Computed values

sodium oxide (Fd-3m, No. 227), biaxially strained by -1% in the (111) plane
functional: hybrid DFT (HSE06)
cell volume per atom: 40.4 A^3/atom
observed: unstrained Na2O (Fm-3m): volume = 14.25 Å³/atom (diffraction)

CsVCl6 (F-43m)
functional: PET-OMat-S (machine-learned potential)
longitudinal wave velocity of the polycrystalline aggregate: 1.660 km/s
transverse acoustic velocity vT in polycrystalline form: 0.745 km/s
Debye temperature ΘD from the average sound velocity: 75.89 K